Crystal; Space group; Case; Functional; Remark; Result; measured
Al₂STe₂; Imm2; -; DFT (PBEsol); -; cell volume per atom 28.4 Å^3/atom; -
TiMo₅Sb₂; P-4m2; -; r2SCAN meta-GGA; -; near-Fermi-level density of states (DOS, window half-width ≈ 0.2 eV) 0.533 states/eV per atom; -
Ba₂Zn₂SiIn; P-6m2; -; DFT (PBEsol); without LO-TO splitting; highest optical phonon frequency at Γ 237 cm⁻¹; -
Cs₂Na₂Mg₄SbAs₃; I4mm; -3.6% biaxial strain in the (001) plane; HSE06 hybrid DFT; -; calculated minimum vertical band gap 1.478 eV; -
Cd₂Zn₃O₅; R-3m; -; r2SCAN meta-GGA; -; E_form -1.40 eV atom⁻¹; -
SrMoF₆; C2/m; +1.5% biaxial strain in the (100) plane; DFT (PBEsol); -; "near-Fermi-level density of states (DOS, window half-width ≈ 0.2 eV) 0.853 states/eV per atom; spin polarization near E_F 100 %; maximum atom-resolved spin moment 1.643 Bohr magnetons; E_strain 1.840 meV per atom; mean biaxial stress (tension positive) 1.422 GPa"; -
AgZn₂InSe₄; I-42m; on the lattice of AgZn2InS4; DFT (PBEsol); without LO-TO splitting; highest optical phonon frequency at Γ 272 cm⁻¹; -
Cu2O; Pn-3m; +1.5% biaxial strain in the (111) plane; SCAN+rVV10; -; cell volume per atom 12.7 Å^3/atom; unstrained Cu2O (Pn-3m): volume = 12.97 Å³/atom (diffraction)
Cs₂CoClF₅; I4mm; -; HSE06 hybrid DFT; doubtful: the cells may be in different spin or electronic states, so their differences needn't come from the stated change; maximum zone-centre vibrational frequency of the computational cell 641.2 cm⁻¹; -
NaCa₂InCl₆; R3; -; r2SCAN meta-GGA; -; "lowest ω_opt(Γ) (< 0 if imaginary) 45.53 cm⁻¹; orientationally averaged electronic relative permittivity ε_r,∞ 2.948; polarization-averaged long-wavelength refractive index 1.717; signed birefringence (n_ε − n_ω) -0.024"; -
KHI2; I4/mcm; -; PET-OMat-S (machine-learned potential); -; cell volume per atom 37.1 Å^3/atom; -
WMoRuCu; Pmm2; -; DFT-LDA; -; "near-Fermi-level density of states (DOS, window half-width ≈ 0.2 eV) 0.736 states/eV per atom; average Fermi velocity 3.985 10⁵ m/s"; -
ErNbAl₄; F-43m; -; PBEsol+U; -; magnetic moment 0.50 μB/atom; -
BaCaCu2Ag2; P-3m1; -; PET-OMAD-S (machine-learned potential); -; "single-crystal elastic constant C44 17.55 GPa; Poisson's ratio (Voigt–Reuss–Hill average) 0.323; longitudinal sound velocity v_l (polycrystalline) 3.348 km s⁻¹; isotropic aggregate V_S 1.713 km s⁻¹; θ_D^el 200.8 K"; -
Na₃La₂AcTe₆; C2/m; -; HSE06 hybrid DFT; doubtful: it includes the strain energy of another functional's geometry; energy of mixing ΔE_mix (reference states: NaAcTe₂ and NaLaTe₂, both in space group R-3m) 1.772 meV per atom; -
GeBi₂Te₄; R-3m; on the lattice of SnBi2Te4; HSE06 hybrid DFT; -; calculated minimum vertical band gap 1.156 eV; unstrained GeBi2Te4 (trigonal, R-3m): band gap = 0.19 eV